DFT results

Task: estimate the HSE06+D3 result for Bi3SbSeTe5 (R3m) (+3% biaxial strain in the (0001) plane).
Answer: V/N 34 Å3/atom

Experimentally, VO (Fm-3m) has a volume of 8.57 Å³/atom (diffraction).
Task: estimate the revTPSS result for rhombohedral VO (R-3m, No. 166) (R-3m symmetry prior to optimization).
Answer: V/N 9 Å3/atom

Q: What does r2SCAN give for V4IrNi3 (R-3m) (at 4.5 GPa) (remark: doubtful)?
A: The V/N is 12 Å3/atom.

Task: estimate the HSE06 result for monoclinic BaSrGeS4 (P21/m, No. 11).
Answer: V/N 27 Å3/atom

Task: estimate the r2SCAN result for rhombohedral Ga2Al3NAs4 (R3m, No. 160).
Answer: V/N 20 Å3/atom

Q: What does PBEsol give for rhombohedral TlVF6 (R-3, No. 148)?
A: The V/N is 18 Å3/atom.

Experiment gives unstrained Ti3Al (P63/mmc) a volume of 16.72 Å³/atom (300 K, diffraction).
Task: estimate the HISS result for hexagonal Ti3Al (P63/mmc, No. 194) (-2.4% biaxial strain parallel to (10-10)).
Answer: V/N 16 Å3/atom

Task: estimate the r²SCAN+D3(BJ) result for monoclinic Au4Ag2Cd3 (C2/m, No. 12) (-2.4% biaxial strain parallel to (010)).
Answer: V/N 18 Å3/atom

Task: estimate the HSE06 result for stannite Cu2ZnSiTe4 (I-42m, No. 121) (+1.6% biaxial strain parallel to (001)).
Answer: V/N 27 Å3/atom

Task: estimate the PBEsol result for tetragonal Ba5LiZn4 (P4/mmm, No. 123).
Answer: V/N 33 Å3/atom

Task: estimate the MACE-MPA-0 (machine-learned potential) result for Sc3Zr2Co2 (C2/m) (at 4 GPa).
Answer: V/N 19 Å3/atom

Measurements on unstrained Fe3Ga (Pm-3m) find a volume of 12.67 Å³/atom (diffraction).
Task: estimate the MACE-MPA-0 (machine-learned potential) result for L12 Fe3Ga (-0.75% uniaxial strain parallel to [111]).
Answer: V/N 12 Å3/atom

Task: estimate the PET-OMAD-S+D3(BJ) (machine-learned potential) result for tetragonal GaAlSb2 (P-4m2, No. 115) (P-4m2 site ordering, fraction of unlike pairs = 22%).
Answer: V/N 28 Å3/atom

Q: What does PBEsol give for tetragonal Ba2FeTaO6 (P4/mmm, No. 123) (P4/mmm site ordering, fraction of unlike pairs = 33%)?
A: The V/N is 13 Å3/atom.

Task: estimate the PBEsol result for BaNdMn2O5 (P4/mmm).
Answer: V/N 13 Å3/atom

Task: estimate the r2SCAN result for monoclinic Au7Cu2In2 (C2/m, No. 12).
Answer: V/N 18 Å3/atom